Crystal, Space group, System, Functional, Result, measured
tetragonal ordered ScHf2.5Zr0.5N4, #139, (110)-plane biaxial strain: -3%, MACE-MPA-0 (machine-learned potential), average volume per atom 11.1 Å^3/atom, -
CaIrGa6, P4/mmm, -, MACE-MPA-0 (machine-learned potential), E_f -0.41 eV/atom, -
monoclinic Al2 Ga3 N4 P1, #8, -, SevenNet-0 (machine-learned potential), Hill shear modulus 61.48 GPa; Young's modulus E in the Hill approximation 159.0 GPa; VRH Poisson's ratio 0.293; Vickers hardness (empirical model) 9.284 GPa; aggregate compressional wave velocity V_P 6.797 km/s; transverse acoustic velocity v_T in polycrystalline form 3.679 km/s, -
monoclinic Ag2 Cu2 Pd3, #12, -, PBEsol+DMFT, largest persistent d-electron local moment in the paramagnet 0.013 μB; largest instantaneous d-shell moment m_inst 0.577 μB; m*/m_band 1.016, -
hexagonal Cu1 Ni5, #187, "+1.5% biaxial strain in (0001), no Poisson relaxation", HSE06 hybrid DFT, net spin moment 0.72 μ_B/atom, -
rhombohedral Pb3 Se2 Sn2 Te3, #166, -, r2SCAN meta-GGA, theoretical min. direct gap 0.385 eV, -
orthorhombic lead orthosilicate, #62, -, r2SCAN meta-GGA, unit-cell parameter a 7.454 Å; unit-cell parameter b 5.522 Å; unit-cell parameter c 10.47 Å; ρ_calc 7.805 g/cm³; mean nearest-neighbour distance 1.823 Å; shortest O–neighbor distance in the first coordination shell 1.627 Å, Pb2SiO4 (phase not stated): density = 7.6 g/cm³
triclinic C8H8Fe2N8O4S2, #2, -, PET-OMat-S+D3(BJ) (machine-learned potential), average volume per atom 12.9 Å^3/atom, "volume = 12.20 Å³/atom (183 K, diffraction)"